Computed values

r2SCAN predicts that CaS4Sr3 (#65) has a volume per atom of 26.6 A^3/atom.
r2SCAN predicts that C2GeInTi4 (#187) has a volume per atom of 14.2 A^3/atom.
r2SCAN gives Au2Cu13 (#2) a volume per atom of 12.3 A^3/atom.
r2SCAN gives Ge2Mg2Pb4S7Se (#42) a volume per atom of 23.2 A^3/atom.
r2SCAN gives Ti2PdGe2 (P4/mbm) a volume per atom of 15.7 A^3/atom.
SevenNet-0 (machine-learned potential) gives InN4Sc2Y (#12) a volume per atom of 12.7 A^3/atom.
r2SCAN predicts that LaCu2P2 (Fmmm) has a volume per atom of 17.1 A^3/atom.
r2SCAN gives Nb4VIr5 (P4/mmm) a volume per atom of 15.4 A^3/atom.
vdW-DF3-opt1 gives Nb2Si2W (#127) a volume per atom of 15.2 A^3/atom.
r2SCAN predicts that potassium hexafluoroarsenate(V) (#12) has a volume per atom of 15.0 A^3/atom. As measured, KAsF6 (R-3) has a volume of 14.17 Å³/atom (291 K, diffraction).
HSE06 predicts that IrSbTe (#198) has a volume per atom of 21.9 A^3/atom.
PBEsol gives CHf4N (#119) a volume per atom of 15.7 A^3/atom.
PET-OMAD-S (machine-learned potential) gives AuGa6La (#123) a volume per atom of 19.4 A^3/atom.
r2SCAN predicts that AuCdKS2 (#13) has a volume per atom of 26.2 A^3/atom.
PBEsol gives Co7Fe2Si3 (#71) a volume per atom of 10.6 A^3/atom.
LDA predicts that Ca2MgMoO6 (#225) has a volume per atom of 11.4 A^3/atom.
r2SCAN gives NNbO (#109) a volume per atom of 13.2 A^3/atom. Experimentally, NNbO (P21/c) has a volume of 10.65 Å³/atom (diffraction).
r²SCAN+D3(BJ) gives CaMgP2TeSe5 (P1) a volume per atom of 26.4 A^3/atom.
PBEsol gives HfP3Y2 (#139) a volume per atom of 20.2 A^3/atom.
MACE-MPA-0 (machine-learned potential) predicts that KLaO6SnZr (#82) has a volume per atom of 14.0 A^3/atom.
PBEsol predicts that Co2CuTi3 (#123) has a volume per atom of 13.1 A^3/atom.
PBEsol gives inverse trirutile Cr2O6Te (remark: doubtful) a volume per atom of 10.5 A^3/atom. In experiments on it, the volume is 10.35 Å³/atom (diffraction).
PET-MAD-S 1.6+D3(BJ) (machine-learned potential) predicts that HgZnSTe (Cm) has a volume per atom of 26.5 A^3/atom.
MACE-MPA-0 (machine-learned potential) predicts that C2Ge2PbSi3 (#42) has a volume per atom of 17.5 A^3/atom.
MACE-MPA-0 (machine-learned potential) gives CoCu5Pt4 (#2) a volume per atom of 13.5 A^3/atom.
HSEsol gives Cu3Ta2Ti2 (#156) a volume per atom of 14.5 A^3/atom.
r2SCAN predicts that AsFr8Pd4Sb3 (#44) has a volume per atom of 42.7 A^3/atom.
PBEsol predicts that HgPb2SnTe4 (#10) has a volume per atom of 31.2 A^3/atom.
PBEsol predicts that Ga5IrSc3 (#189) has a volume per atom of 17.0 A^3/atom.
optB88-vdW predicts that 3R-AgO2Sc has a volume per atom of 14.1 A^3/atom.
r2SCAN gives TaNbZn2 (P4mm) a volume per atom of 16.6 A^3/atom.
HSE06 predicts that CaTiF6 (C2/m) has a volume per atom of 17.6 A^3/atom. When CaTiF6 (R-3m) is measured, the volume is 16.99 Å³/atom (diffraction).